Crystal & Space group & System & Functional & Remark & Result & experimental value \\
\hline
InGa2AlSb4 & I-42m & - & HSE06 & - & calculated direct band gap 0.89 eV & - \\
monoclinic RbNbO3 & Cc & - & r2SCAN & - & static dielectric constant κ 50.7 & RbNbO3 (Amm2): static permittivity 76 (powder, 200 K, dielectric measurement) \\
orthorhombic YFeO3 & Pnma & - & r2SCAN+U & - & formation energy -2.87 eV per atom & - \\
ScTaN2 & P63/mmc & (10-12) surface & r2SCAN & - & surface energy per unit area 2.51 J m-2 & - \\
orthorhombic Ba2AgF8 & Immm & (015) face & r2SCAN & perhaps lowered by a distortion & surface energy per unit area 0.38 J m-2 & - \\
monoclinic RuP4 & C2/c & temperature: 600, bands: hse06, carriers: holes, doping: 19 & strained cells' stresses (r2SCAN) & - & longitudinal elastic stiffness given to AMSET 308 GPa & - \\
ScTaRu2 & Fm-3m & - & r2SCAN & - & net magnetic moment μ 0.00 μB/atom & - \\
orthorhombic YbTa2O6 & Pnma & - & r2SCAN & - & net magnetic moment μ 0.00 μB/atom & - \\